First-principles data

PBEsol run on rhombohedral Co3O7P (space group R3m, No. 160) (remark: not the ground state) finished: cell length a = 7.779 Å, lattice parameter c = 6.421 Å, calculated density = 4.734 g/cc, mean nearest-neighbour distance = 1.683 Å
r²SCAN+D3(BJ) run on C28H20N2O2S2 (space group P21/c), at 1 GPa finished: cell length a = 5.405 Å, b = 11.14 Å, lattice parameter c = 16.83 Å, calculated density = 1.607 g/cc, mean nearest-neighbour distance = 1.172 Å, shortest center-to-vertex distance in the C coordination polyhedron = 1.078 Å [expt.: C28H20N2O2S2 (P21/c): a = 5.572 Å (single crystal, 123 K, single-crystal X-ray diffraction, on the paper's own axes)]
HSE06 run on Mg2AuInS4 (space group I-42m), +1% biaxial strain in the (001) plane finished: cell length a = 5.825 Å, lattice parameter c = 11.06 Å, calculated density = 4.324 g/cc, mean nearest-neighbour distance = 2.468 Å, shortest center-to-vertex distance in the In coordination polyhedron = 2.470 Å, distance from In to its farthest first-shell neighbor = 2.470 Å
HSE06+D3 run on C7H6ClN3O4S2 (space group P1), +0.5% biaxial strain in the (001) plane finished: cell length a = 4.892 Å, b = 6.390 Å, lattice parameter c = 8.895 Å, calculated density = 1.869 g/cc, mean nearest-neighbour distance = 1.246 Å, shortest center-to-vertex distance in the O coordination polyhedron = 1.421 Å [expt.: C7H6ClN3O4S2 (P1): a = 4.875, b = 6.401, c = 8.98 Å (single crystal, 293 K, single-crystal X-ray diffraction, on the paper's own axes)]
r2SCAN run on tetragonal CaNRh (space group P42/mmc, No. 131) finished: cell length a = 3.733 Å, lattice parameter c = 7.000 Å, calculated density = 5.344 g/cc, mean nearest-neighbour distance = 2.097 Å
r²SCAN+rVV10 run on MgGe5O6 (space group P4mm), at 3 GPa finished: cell length a = 3.591 Å, lattice parameter c = 12.31 Å, calculated density = 5.058 g/cc, mean nearest-neighbour distance = 2.010 Å, average nearest-neighbor distance at the 4-coordinate Ge site = 2.056 Å
PBEsol run on orthorhombic MnP (manganese phosphide) (space group Pnma, No. 62) finished: cell length a = 5.144 Å, b = 3.073 Å, lattice parameter c = 5.797 Å, calculated density = 6.226 g/cc, mean nearest-neighbour distance = 2.242 Å [expt.: a = 5.916 Å (orthorhombic, distorted NiAs type (Pbnm setting), single crystal, Pbnm setting, on the paper's own axes), density 5.706 g/cm³ (X-ray)]
r2SCAN run on orthorhombic Ni4Pt3 (space group Immm, No. 71), no spin finished: cell length a = 2.684 Å, b = 3.531 Å, lattice parameter c = 18.64 Å, calculated density = 15.42 g/cc, mean nearest-neighbour distance = 2.566 Å
r2SCAN run on Sc3YN2 (space group P63/mmc), +1.2% biaxial strain in the (0001) plane finished: cell length a = 3.284 Å, lattice parameter c = 22.15 Å, calculated density = 4.042 g/cc, mean nearest-neighbour distance = 2.412 Å, shortest center-to-vertex distance in the N coordination polyhedron = 2.219 Å, distance from N to its farthest first-shell neighbor = 2.315 Å
r2SCAN run on orthorhombic Pb3Si3Sn2 (space group Amm2, No. 38), -1.5% biaxial strain in the (001) plane finished: cell length a = 4.312 Å, b = 8.818 Å, lattice parameter c = 12.94 Å, calculated density = 6.365 g/cc, mean nearest-neighbour distance = 2.669 Å, shortest center-to-vertex distance in the Pb coordination polyhedron = 2.642 Å
r2SCAN run on tetragonal CoGa5Y (space group P4/mmm, No. 123), +2.25% biaxial strain in the (001) plane finished: cell length a = 4.278 Å, lattice parameter c = 6.672 Å, calculated density = 6.752 g/cc, mean nearest-neighbour distance = 2.624 Å, shortest center-to-vertex distance in the Y coordination polyhedron = 2.983 Å, distance from Y to its farthest first-shell neighbor = 3.025 Å [expt.: unstrained CoGa5Y (HoCoGa5-type tetragonal, P4/mmm): a = 4.213, c = 6.793 Å (single crystal, 296 K, single-crystal X-ray diffraction)]
r2SCAN run on orthorhombic B3Cr2 (space group Cmcm, No. 63) finished: cell length a = 2.908 Å, b = 18.10 Å, lattice parameter c = 2.932 Å, calculated density = 5.872 g/cc, mean nearest-neighbour distance = 1.903 Å [expt.: a = 3.018, b = 18.13, c = 2.951 Å (powder, X-ray diffraction, on the paper's own axes), density 5.6 g/cm³ (theoretical density)]
r2SCAN run on PdCoNiAuIn6 (space group Pm), -1.5% biaxial strain in the (001) plane finished: cell length a = 5.413 Å, b = 4.435 Å, lattice parameter c = 7.928 Å, calculated density = 9.685 g/cc, mean nearest-neighbour distance = 2.680 Å, shortest center-to-vertex distance in the In coordination polyhedron = 2.660 Å
r2SCAN run on rhombohedral BaNi3 (space group R-3m, No. 166), +3% biaxial strain in the (0001) plane finished: cell length a = 4.208 Å, lattice parameter c = 15.77 Å, calculated density = 6.454 g/cc, mean nearest-neighbour distance = 2.533 Å, shortest center-to-vertex distance in the Ni coordination polyhedron = 2.437 Å, distance from Ni to its farthest first-shell neighbor = 2.460 Å
r2SCAN run on trigonal C2SiV (space group P3m1, No. 156), -0.5% uniaxial strain along [11-20] finished: cell length a = 3.111 Å, lattice parameter c = 15.61 Å, calculated density = 3.935 g/cc, mean nearest-neighbour distance = 1.898 Å, shortest center-to-vertex distance in the V coordination polyhedron = 1.904 Å, distance from V to its farthest first-shell neighbor = 2.037 Å
PBEsol run on trigonal Cd2SSe (space group P3m1, No. 156) finished: cell length a = 4.215 Å, lattice parameter c = 6.884 Å, calculated density = 5.265 g/cc, mean nearest-neighbour distance = 2.555 Å
HSE06+D3 run on Ge2H8N2 (space group P21/c), at 2 GPa finished: cell length a = 5.187 Å, b = 5.954 Å, lattice parameter c = 8.144 Å, calculated density = 2.600 g/cc, mean nearest-neighbour distance = 1.269 Å, average nearest-neighbor distance at the 2-coordinate Ge site = 1.524 Å
r²SCAN+rVV10 run on orthorhombic HgPbTe2 (space group Amm2, No. 38), at 4 GPa finished: cell length a = 4.509 Å, b = 4.125 Å, lattice parameter c = 12.35 Å, calculated density = 9.582 g/cc, mean nearest-neighbour distance = 2.986 Å, Te-site bond distance averaged over the first neighbor shell = 3.243 Å
r2SCAN run on tetragonal BiO2Y2 (space group I4/mmm, No. 139), at 5 GPa finished: cell length a = 3.808 Å, lattice parameter c = 13.12 Å, calculated density = 7.308 g/cc, mean nearest-neighbour distance = 2.454 Å, shortest center-to-vertex distance in the O coordination polyhedron = 2.201 Å, distance from O to its farthest first-shell neighbor = 2.201 Å [expt.: BiO2Y2 (ThCr2Si2 type, I4/mmm) at ambient pressure: a = 3.873, c = 13.25 Å (polycrystal, as-synthesized sample A, powder XRD Rietveld)]
r2SCAN run on hexagonal Laves phase Os2Y, +1.2% biaxial strain in the (0001) plane finished: cell length a = 5.335 Å, lattice parameter c = 8.773 Å, calculated density = 14.42 g/cc, mean nearest-neighbour distance = 2.779 Å, shortest center-to-vertex distance in the Y coordination polyhedron = 3.118 Å, distance from Y to its farthest first-shell neighbor = 3.291 Å [expt.: unstrained Os2Y (MgZn2 type (C14), P63/mmc): a = 5.307, c = 8.786 Å]
r2SCAN run on rhombohedral C5CrHfTi3 (space group R3m, No. 160), -0.75% biaxial strain in the (0001) plane finished: cell length a = 3.056 Å, lattice parameter c = 37.56 Å, calculated density = 7.121 g/cc, mean nearest-neighbour distance = 2.148 Å, shortest center-to-vertex distance in the Ti coordination polyhedron = 2.161 Å, distance from Ti to its farthest first-shell neighbor = 2.167 Å
PBEsol run on orthorhombic Co2Ge2PdPt (space group Amm2, No. 38) finished: cell length a = 5.171 Å, b = 4.441 Å, lattice parameter c = 6.996 Å, calculated density = 11.67 g/cc, mean nearest-neighbour distance = 2.426 Å, shortest center-to-vertex distance in the Ge coordination polyhedron = 2.402 Å
r2SCAN run on orthorhombic CoFeMn (space group Pnma, No. 62) finished: cell length a = 4.245 Å, b = 3.864 Å, lattice parameter c = 7.320 Å, calculated density = 9.389 g/cc, mean nearest-neighbour distance = 2.388 Å, shortest center-to-vertex distance in the Fe coordination polyhedron = 2.384 Å
r2SCAN run on tetragonal Pt6SnTa (space group P4/mmm, No. 123), -1.5% biaxial strain in the (001) plane finished: cell length a = 3.933 Å, lattice parameter c = 8.186 Å, calculated density = 19.28 g/cc, mean nearest-neighbour distance = 2.767 Å, shortest center-to-vertex distance in the Sn coordination polyhedron = 2.781 Å, distance from Sn to its farthest first-shell neighbor = 2.916 Å
r2SCAN run on hafnium indium carbide MAX phase finished: cell length a = 3.310 Å, lattice parameter c = 14.78 Å, calculated density = 11.46 g/cc, mean nearest-neighbour distance = 2.481 Å, shortest center-to-vertex distance in the C coordination polyhedron = 2.263 Å, distance from C to its farthest first-shell neighbor = 2.263 Å [expt.: a = 3.3, c = 14.73 Å (MAX phase), density 11.57 g/cm³ (theoretical density from lattice parameters)]
r2SCAN run on brannerite-type zinc metavanadate, +3% biaxial strain in the (010) plane finished: cell length a = 9.539 Å, b = 3.415 Å, calculated density = 4.275 g/cc, mean nearest-neighbour distance = 1.745 Å, distance from O to its farthest first-shell neighbor = 1.831 Å, strain along the (010) plane normal = -2.301 % [expt.: ZnV2O6 (C2/m): a = 9.245, b = 3.528, c = 6.573 Å (powder XRD, on the paper's own axes); unstrained ZnV2O6 (C2): density 4.38 g/cm³ (single crystal, X-ray density)]
HSE06+D3 run on N3Cl (space group Cmc21) finished: cell length a = 5.777 Å, b = 11.76 Å, lattice parameter c = 4.370 Å, calculated density = 1.734 g/cc, mean nearest-neighbour distance = 1.305 Å, shortest center-to-vertex distance in the Cl coordination polyhedron = 1.719 Å
PBEsol run on orthorhombic CoCuTi (space group Cmcm, No. 63) finished: cell length a = 3.018 Å, b = 12.47 Å, lattice parameter c = 3.898 Å, calculated density = 7.716 g/cc, mean nearest-neighbour distance = 2.474 Å, min. NN distance for Cu = 2.477 Å
r²SCAN+D3(BJ) run on orthorhombic Se8VW3 (space group Pmm2, No. 25), -0.5% biaxial strain in the (010) plane finished: cell length a = 3.286 Å, b = 12.92 Å, lattice parameter c = 5.702 Å, calculated density = 8.464 g/cc, mean nearest-neighbour distance = 2.506 Å, shortest center-to-vertex distance in the Se coordination polyhedron = 2.469 Å
PBEsol run on orthorhombic Rh3Zn (space group Imm2, No. 44) finished: cell length a = 2.700 Å, b = 8.581 Å, lattice parameter c = 4.637 Å, calculated density = 11.57 g/cc, mean nearest-neighbour distance = 2.614 Å
r2SCAN run on orthorhombic B4Ta3Ti (space group Pmm2, No. 25) finished: cell length a = 3.127 Å, b = 3.270 Å, lattice parameter c = 8.663 Å, calculated density = 11.88 g/cc, mean nearest-neighbour distance = 2.126 Å, shortest center-to-vertex distance in the Ta coordination polyhedron = 2.385 Å
PBEsol run on trigonal Cs2H6MnNa (space group P-3m1, No. 164), spins parallel finished: cell length a = 6.174 Å, lattice parameter c = 5.598 Å, calculated density = 3.143 g/cc, mean nearest-neighbour distance = 2.003 Å